Compound  Symmetry  System  Functional  Result  experiment
tetragonal Bi3O4Cl  #123  on the lattice of Bi3O4Br  PBEsol  calculated smallest direct gap 1.498 eV  -
K2AuBi  Cmcm  -  PBE0  calculated smallest direct gap 2.001 eV  -
zircon-type lutetium orthovanadate  -  -1.2% uniaxial strain along [001]  TASK  calculated smallest direct gap 3.842 eV  unstrained LuVO4 (I41/amd): band gap 3.87 eV (luminescence excitation spectra)
reidite-type hafnium silicate  -  -2.4% biaxial strain in the (110) plane  r2SCAN  calculated smallest direct gap 5.551 eV  -
monoclinic Bi2GaInS2  #8  +1.12% shear strain between [001] and [010]  LDA  calculated smallest direct gap 0.280 eV  -
Na3AuO  Pm-3m  -  HSE06  calculated smallest direct gap 1.778 eV  -
monoclinic Ga2In2S3Se  #8  +3% biaxial strain in the (100) plane, other dimensions held  EV93  calculated smallest direct gap 1.031 eV  -
rhombohedral PbIn2CaBr6  #146  +3% uniaxial strain along [0001]  PBEsol  calculated smallest direct gap 2.926 eV  -
monoclinic BiSc3SeTe5  #8  -  M05-2X  calculated smallest direct gap 3.632 eV  -
monoclinic TiZr2S3H3I3  #8  -  rev-vdW-DF2  calculated smallest direct gap 1.380 eV  -
MnSiO3  R-3  +1.6% biaxial strain in the (0001) plane  HISS  calculated smallest direct gap 6.621 eV; largest on-site spin moment 4.370 Bohr magnetons; strain-induced change in total energy 7.801 meV per atom; average in-plane stress (tensile positive) 8.214 GPa  -
PbMgSe2  R3m  -  GLLB-SC  calculated smallest direct gap 3.188 eV  -